Simulation summary

formula; symmetry; functional; V/N [Å^3/atom]; lab value
GaAl5PSb3As2; Pm, No. 6; PBE; 26.2; -
SrHg; Pm-3m, No. 221; LDA; 28.6; volume 30.93 Å³/atom (diffraction)
GeSi2O6; C222, No. 21; MACE-MPA-0+D3(BJ) (machine-learned potential); 14.6; -
Sc3InO6; R3, No. 146; PBE; 12.2; -
RhPd; P4/mmm, No. 123; PBEsol; 14.0; -
ordered Mg0.5Zn0.5O; P3m1, No. 156; PET-OMAD-S (machine-learned potential); 11.9; -
Ba2SbTaO6; P4/mmm, No. 123; MACE-MPA-0 (machine-learned potential); 15.6; -
Ga2Al2PNSb2; P2, No. 3; r2SCAN; 21.2; -
Al2CTe; R3m, No. 160; PBEsol; 19.0; -
YScGaN3; Imm2, No. 44; MACE-MPA-0 (machine-learned potential); 12.1; -
Ba2TiSnO6; Fm-3m; PBEsol; 13.3; -
B1 InP; -; PET-OMat-S (machine-learned potential); 21.2; InP (F-43m): volume 25.27 Å³/atom (diffraction)
IrCoAl2; P4/mmm, No. 123; MACE-MPA-0 (machine-learned potential); 12.7; -
TaVZr2C2N2; Pm; PBEsol; 11.2; -
Mo3GeSi5; Cm, No. 8; PBEsol; 13.6; -
GaP; R-3m, No. 166; PET-OMAD-S (machine-learned potential); 20.1; GaP (F-43m): volume 20.24 Å³/atom (diffraction)